cubic SrZrO3 in Pm-3m by r2SCAN => formation energy per atom -3.60 eV/atom [measured: SrZrO3 (orthorhombic perovskite, Pnma): formation enthalpy = -1768 kJ/mol, or -3.664 eV/atom (powder, 298.15 K, emf third-law analysis combined with binary oxide data)]
Zn3InGaO6 in R3m by SevenNet-l3i5+D3(BJ) (machine-learned potential) => formation energy per atom -1.45 eV/atom
Hg5S3SeTe in R3m by PBEsol => formation energy per atom -0.15 eV/atom
Co2GeSi in P21/c by LDA (remark: doubtful: it includes the strain energy of another functional's geometry) => formation energy per atom -0.47 eV/atom
SiSn in Cm by LDA => formation energy per atom 0.12 eV/atom
SnGe7C4 in Cm by revPBE (remark: doubtful: it includes the strain energy of another functional's geometry) => formation energy per atom 0.69 eV/atom
NbW2SnSi5 in Cm by rev-vdW-DF2 => formation energy per atom -0.08 eV/atom
Ti3AlN4 in R-3m by r2SCAN => formation energy per atom -1.78 eV/atom
MgCd5Se3Te3 in P3m1 by PET-OMat-S (machine-learned potential) => formation energy per atom -0.62 eV/atom
Cu6SnSb in Pmm2 by PBE+D3 => formation energy per atom 0.02 eV/atom
TaSi5Ge6 in Pmm2 by PBEsol => formation energy per atom 0.27 eV/atom
In2GaP3 in Imm2 by PBE (remark: doubtful: it includes the strain energy of another functional's geometry) => formation energy per atom -0.29 eV/atom